r2SCANh run on MgNa4Si2Se6 (space group C2, monoclinic), neutral selenium vacancy finished: change of the net moment by a vacancy = 0.00 μB
r2SCAN+rVV10 run on IrLa4Te3 (space group Cmmm, orthorhombic) finished: shear modulus = 27 GPa, Young's modulus = 70 GPa
r2SCAN run on OsLaGe3 (space group I4mm, tetragonal), (102) slab finished: surface energy = 1.32 J/m²
r2SCAN run on Ga6Y (space group P4/nbm, tetragonal), (100) slab finished: surface energy = 0.80 J/m²
r2SCAN+rVV10 run on Ag2GeTeS2 (space group Imm2, orthorhombic) finished: formation energy = -0.20 eV per atom
r2SCAN run on GaY2Si (space group P2_1/m, monoclinic), (10-1) slab finished: surface energy = 0.97 J/m²
r2SCAN+rVV10 run on TeSO4 (space group Cc) finished: bulk modulus = 32 GPa
r2SCAN+rVV10 run on Ag4TeSe2 (space group P1), (01-2) surface finished: surface energy = 0.51 J/m²
r2SCAN run on KPrMo2O8 (space group C2/c), (001) surface (remark: 4f levels left out) finished: ionization energy = 7.11 eV
HSE06+D3 run on Cd5OS4 (space group I-4m2) finished: magnetic moment = 0.00 μB per atom
HSE06 run on Sr3SO6 (space group R-3) finished: calculated band gap = 5.72 eV
r2SCAN run on La3Pt4Zn7 (space group Immm) finished: volume = 19.2 Å³ per atom
r2SCAN run on CePtSi (space group I41md), (112) surface finished: surface energy = 1.18 J/m²
r2SCAN+rVV10 run on Mg4Hg11CrS16 (space group I-42m), (101) surface finished: surface energy = 0.47 J/m²
r2SCAN+rVV10 run on KHCO3 (space group P21/c) finished: bulk modulus = 30 GPa
r2SCAN run on Ga2MoTi3 (space group P-3m1, trigonal), (10-12) slab finished: work function = 3.89 eV
r2SCAN run on anticotunnite magnesium silicide, (001) slab finished: work function = 3.66 eV
the study of a defect (r2SCAN, against HSE06's band edges) run on Cu2HgSnSe2S2 (space group C2), interstitial S finished: defect's formation energy in mid-gap, under the growth that favours it = 1.98 eV, interstitial's formation energy in mid-gap, from its element = 1.43 eV
r2SCAN run on BiAg2CsS3 (space group P2_1/c, monoclinic) finished: volume = 27.1 Å³ per atom; vs experiment: volume = 26.34 Å³/atom (diffraction)
r2SCANh run on calcite-type ferric borate finished: volume = 8.9 Å³ per atom; vs experiment: volume = 8.95 Å³/atom (diffraction)
HSE06 run on Ga2ZnGeN4 (space group I-42m, tetragonal) finished: calculated band gap = 3.00 eV; vs experiment: Ga2ZnGeN4 (alloy, P63mc): band gap = 3.02 eV
r2SCAN+rVV10 run on In2Sc3Te6 (space group C2/m, monoclinic), sulfur interstitial (remark: with the framework broken) finished: binding energy of one added S atom = 0.31 eV
r2SCAN, harmonic run on beta-gallium(III) oxide finished: lowest optical phonon at Γ (negative if imaginary) by r2SCAN = 111 cm⁻¹, highest phonon at Γ without the LO shift by r2SCAN = 761 cm⁻¹, lowest phonon among the waves that double the cell (negative if imaginary) by r2SCAN = 69 cm⁻¹, most imaginary phonon (negative, or 0 if there is none) by r2SCAN = 0 cm⁻¹, top of the phonon spectrum by r2SCAN = 803 cm⁻¹, mean phonon frequency by r2SCAN = 393 cm⁻¹; vs experiment: highest zone-centre phonon = 763 cm⁻¹ (β, 298 K, Ag(10), highest Raman-active mode)
r2SCAN run on Gd2BaTe4 (space group Pnma, orthorhombic) finished: shear modulus = 20 GPa, Young's modulus = 52 GPa
LDA run on cubic triniobium tin, elements: metals finished: energy of the cheapest swap of two unlike atoms = 0.52 eV
r2SCAN run on Zn3Y2 (space group Cmcm, orthorhombic) finished: shear modulus = 39 GPa, Young's modulus = 97 GPa
r2SCAN run on TlBSe3 (space group Cc, monoclinic) finished: magnetic moment = 0.00 μB per atom
r2SCAN run on IrSnSe (space group P2_1/c, monoclinic), (100) slab finished: surface energy = 1.07 J/m²
r2SCAN run on Zr4CoAg (space group P4/mmm) finished: formation energy = -0.15 eV per atom
r2SCAN run on SrBa2B18 (space group P4/mmm, tetragonal), cobalt interstitial finished: binding energy of one added Co atom = -3.27 eV, volume that one added Co atom takes up = 6.2 Å³, change of the cell's net moment with one Co atom added = 1.99 μB
r2SCAN+rVV10 run on Rb7NbAs4 (space group Pmn21) finished: shear modulus = 6 GPa, Young's modulus = 17 GPa
r2SCAN+rVV10 run on ZrAg2F7 (space group C2/c, monoclinic) finished: density = 6.25 g/cm³, energy above competing phases = 5 meV/atom, cohesive energy = 4.55 eV/atom